Simulation summary

- Bi13O20 (space group R3): r²SCAN volume 16.6 A^3/atom [experiment: Bi13O20 (I23): volume 16.32 Å³/atom (diffraction)]
- Ca3Mg2Ge2WO12 (space group I41/acd): r²SCAN volume 12.1 A^3/atom
- Ag7MgAl7TcF32 (space group P1): r²SCAN volume 12.3 A^3/atom
- CuLi4NaAs2 (space group R3m): r²SCAN volume 14.6 A^3/atom
- TaCd2Na3O6 (space group C2/m): r2SCAN+rVV10 volume 12.3 A^3/atom
- Li3Ca9Nd3Mg34Zn9 (space group R3m): r²SCAN volume 23.7 A^3/atom
- Sn4InTe (space group R-3m): r²SCAN volume 36.3 A^3/atom
- TaCN3 (space group R-3c): r²SCAN volume 9.7 A^3/atom
- CaLi2O2 (space group P-3m1): PBE0 volume 10.4 A^3/atom
- Hf6MgN3S6 (space group P-31m): r²SCAN volume 16.8 A^3/atom
- SrPH (space group P21/m): HSEsol volume 20.2 A^3/atom
- Cu3Ac (space group Immm): r2SCAN+rVV10 volume 18.2 A^3/atom
- Mg4Ta6Mo6InGeC9 (space group C2/m): r²SCAN volume 13.8 A^3/atom
- BiYSr3Se3 (space group I-43m): r²SCAN volume 31.1 A^3/atom
- Cu2CaSiSe4 (space group I-42m): r2SCAN+rVV10 volume 22.6 A^3/atom
- CaSr2F6 (space group Immm): r2SCAN+rVV10 volume 15.0 A^3/atom